Calculated properties

Al2Mo4CN (#164)
functional: SevenNet-l3i5 (machine-learned potential)
volume per atom: 13 Å³/atom

CsCl-type MgPd
functional: LDA
volume per atom: 15 Å³/atom
experiment: volume = 15.78 Å³/atom (diffraction)

Bi4Ti3O12 (I4/mmm), started as Fmmm
functional: SevenNet-l3i5 (machine-learned potential)
volume per atom: 13 Å³/atom
experiment: Bi4Ti3O12 (Fmmm): volume = 12.97 Å³/atom (diffraction)

erlichmanite (osmium disulfide)
functional: PET-MAD-S 1.6 (machine-learned potential)
volume per atom: 15 Å³/atom
experiment: volume = 14.79 Å³/atom (diffraction)

zirconium titanium tungsten nitride (ZrTiWN3) (#156)
functional: PBE
volume per atom: 11 Å³/atom

niobium pentoxide (Nb2O5) (#55), biaxially strained by +0.75% in the (010) plane
functional: PET-OMat-S (machine-learned potential)
volume per atom: 19 Å³/atom
experiment: unstrained Nb2O5 (C2/c): volume = 11.91 Å³/atom (diffraction)

rutile TiO2 (P42/mnm), +2% uniaxial strain along [001]
functional: LDA
volume per atom: 10 Å³/atom
experiment: unstrained TiO2 (P42/mnm): volume = 10.39 Å³/atom (300 K, diffraction)

lanthanum aluminum silicide (LaAlSi) (#109)
functional: PBEsol
volume per atom: 22 Å³/atom

ScGe2SbTe5 (P3m1)
functional: rev-vdW-DF2
volume per atom: 29 Å³/atom

lutetium nickel silicide (LuNi2Si2) (#139), biaxially strained by -2% in the (001) plane
functional: PBEsol
volume per atom: 14 Å³/atom

HfZr3S4O4 (Cmmm)
functional: PBE
volume per atom: 17 Å³/atom

zirconium niobium silicide (ZrNb3Si4) (#6)
functional: LAK
volume per atom: 16 Å³/atom